{"compound": "Ba1 Br11 Cl3 W6", "space_group": "R3, rhombohedral", "method": "DFT-r2SCAN", "volume [Å³/atom]": 32}
{"compound": "PaOs2", "space_group": "P63/mmc", "method": "DFT-r2SCAN", "volume [Å³/atom]": 18}
{"compound": "Cs8 Sb1", "space_group": "I4/m, tetragonal", "method": "DFT-r2SCAN", "volume [Å³/atom]": 101}
{"compound": "Be1 Cu2 Se4 Si1", "space_group": "I-4, tetragonal", "method": "DFT-PBEsol", "volume [Å³/atom]": 19}
{"compound": "Au1 Pd2 Zn1", "space_group": "P4/mmm, tetragonal", "method": "DFT-r2SCAN", "volume [Å³/atom]": 15}
{"compound": "B4 Np1 O16 Ta3", "space_group": "C222, orthorhombic", "method": "DFT-r2SCAN", "volume [Å³/atom]": 9}
{"compound": "C1 F7 N1", "space_group": "Pc, monoclinic", "method": "HSE06+D3", "volume [Å³/atom]": 16}
{"compound": "Cs2OTe2", "space_group": "Cc", "method": "r2SCAN+rVV10", "volume [Å³/atom]": 38}
{"compound": "As3 Cs5 Sn1", "space_group": "Pnma, orthorhombic", "method": "r2SCAN+rVV10", "volume [Å³/atom]": 40}
{"compound": "B1 C1 Re8", "space_group": "P-6m2, hexagonal", "method": "DFT-r2SCAN", "volume [Å³/atom]": 13}
{"compound": "Ge1 Ir1 Se1", "space_group": "Pbca, orthorhombic", "method": "r2SCAN+rVV10", "volume [Å³/atom]": 18}
{"compound": "Ac2O3", "space_group": "P-3m1", "lab value": "volume 18.16 Å³/atom (diffraction)", "method": "DFT-r2SCAN", "volume [Å³/atom]": 18}